First-principles data

Calculations on ordered Cd0.5Zn0.5Se (space group P3m1) with PBEsol yield a lattice parameter along the a axis of 4.126 Å, a c lattice constant of 6.838 Å, a ρ_calc of 5.531 g/cm3, an average distance from each atom to its closest neighbor of 2.492 Å and a shortest distance between cadmium and a neighbouring atom of 2.598 Å.

Calculations on SrPbTiSnO6 (space group I-4m2) with PBE yield a lattice parameter along the a axis of 5.710 Å, a c lattice constant of 8.074 Å, a ρ_calc of 7.032 g/cm3 and an average distance from each atom to its closest neighbor of 2.157 Å.

With PBEsol, we obtain for ordered Hf0.5Ti0.5Ge (space group Pmma) (-1.2% uniaxial strain along [001]) a lattice parameter along the a axis of 7.585 Å, a unit-cell edge length b of 3.794 Å, a c lattice constant of 4.670 Å, a ρ_calc of 9.184 g/cm3, an average distance from each atom to its closest neighbor of 2.683 Å and a shortest center-to-vertex distance in the Ti coordination polyhedron of 2.683 Å.

Calculations on PbGe2SnTe5 (space group P3m1) (+2% biaxial strain in the (0001) plane) with rev-vdW-DF2 yield a lattice parameter along the a axis of 4.360 Å, a c lattice constant of 16.73 Å, a ρ_calc of 6.686 g/cm3, an average distance from each atom to its closest neighbor of 2.987 Å, a shortest center-to-vertex distance in the Pb coordination polyhedron of 3.057 Å and a longest Pb–neighbour distance in the first coordination sphere of 3.057 Å.

With PBE, we obtain for calcium ruthenium trioxide (space group I4/mcm) a lattice parameter along the a axis of 5.435 Å, a c lattice constant of 7.936 Å, a ρ_calc of 5.360 g/cm3 and an average distance from each atom to its closest neighbor of 2.076 Å.

With PBE, we obtain for SnGe7Si4 (space group Cm) (-0.75% biaxial strain in the (010) plane) a lattice parameter along the a axis of 14.95 Å, a unit-cell edge length b of 4.056 Å, a c lattice constant of 9.584 Å, a ρ_calc of 4.393 g/cm3, an average distance from each atom to its closest neighbor of 2.429 Å and a shortest center-to-vertex distance in the Si coordination polyhedron of 2.359 Å.

Experimentally, NbN (P63/mmc) has a = 2.967, c = 5.547 Å (δ', anti-NiAs type). Experimentally, NbN (hexagonal) has a density of 8.4 g/cm³. Calculations on delta′-niobium nitride with PBE yield a lattice parameter along the a axis of 2.982 Å, a c lattice constant of 5.566 Å, a ρ_calc of 8.282 g/cm3 and an average distance from each atom to its closest neighbor of 2.214 Å.

In experiments on Ti3Sn (Cmcm), a = 5.87, b = 10.37, c = 4.76 Å (93 K, powder X-ray diffraction, on the paper's own axes). In experiments on unstrained Ti3Sn (P63/mmc), the density is 6 g/cm³. With PBE, we obtain for Ti3Sn (space group Cmcm) (+1% biaxial strain in the (010) plane) a lattice parameter along the a axis of 5.830 Å, a unit-cell edge length b of 10.39 Å, a c lattice constant of 4.794 Å, a ρ_calc of 6.000 g/cm3, an average distance from each atom to its closest neighbor of 2.867 Å and a shortest center-to-vertex distance in the Ti coordination polyhedron of 2.825 Å.